DFT results

At the DFT (PBE) level, Fe3Ni2 intermetallic (P4/mmm, No. 123) shows a volume of 11.4 Å³ per atom.
At the r2SCAN+rVV10 level, H2SeO4 (P212121, No. 19) (remark: doubtful) shows a hole mass (harmonic mean over directions) of 4.434 m_e.
In the lab, unstrained ZnS (F-43m) shows a volume of 19.09 Å³/atom (diffraction). At the PET-OMat-S (machine-learned potential) level, zincblende ZnS (F-43m, No. 216) (+3% biaxial strain in the (001) plane) shows a volume of 20.7 Å³ per atom.
At the DFT (PBE) level, YScInN3 (P3m1) shows a calculated band gap of 1.19 eV.
According to DFT (PBEsol), the gallium aluminum nitride Ga2AlN3 (Cm, No. 8) (remark: doubtful: it includes the strain energy of another functional's geometry) has a formation energy of -0.82 eV per atom.
At the DFT (PBEsol) level, CoNiGeSi (Pmn21, No. 31) shows a density of 7.414 g/cm³, a mean distance to the nearest neighbour of 2.284 Å, a lattice constant a of 3.206 Å, a lattice constant b of 5.269 Å, a lattice constant c of 5.790 Å and a mean distance from the Co site to its 10 nearest neighbours of 2.501 Å.
According to PBE0@PBE, Al4Te2SeS (P3m1, No. 156) has a calculated band gap of 2.21 eV.
As measured, unstrained TiO2 (rutile, P42/mnm) has a band gap of 3.06 eV (direct). According to GW (G₀W₀@PBE), rutile (TiO2) (+3% uniaxial strain along [110]) has a calculated band gap of 3.26 eV.
At the PW91 level, Ni2PdSn intermetallic (Fm-3m, No. 225) (on the lattice of Ni2CuSn) shows a magnetic moment of 0.00 μB per atom.
At the DFT (r2SCAN) level, MnP-type IrSi (Pnma) (at 2.5 GPa) shows a density of states within about 0.2 eV of the Fermi level of 0.345 states/eV per atom.
At the GFN1-xTB (tight binding) level, Ge3Sn (P2/m) shows a volume of 26.1 Å³ per atom.
At the PBE+SOC level, AuCu I (-1% biaxial strain in the (001) plane) (remark: doubtful) shows a mean Fermi velocity of 9.736 10⁵ m/s.
According to TPSS, Cd2SSe (P4/mmm, No. 123) (started as Pmm2) has an energy relative to the P4/mmm structure of 0.00 meV/atom.
At the DFT (r2SCAN) level, the lithium strontium tantalum sulfide Li2SrTa2S7 (I4/mmm, No. 139) shows a formation energy of -1.34 eV per atom.
According to DFT (r2SCAN), GeBiSb3Se7 (P3m1, No. 156) has a calculated smallest direct gap of 0.193 eV.
According to r2SCAN+D3(BJ), the cadmium zinc chloride Cd2ZnCl6 (P-3m1, No. 164) (+3% uniaxial strain along [11-20]) has a calculated band gap of 4.24 eV.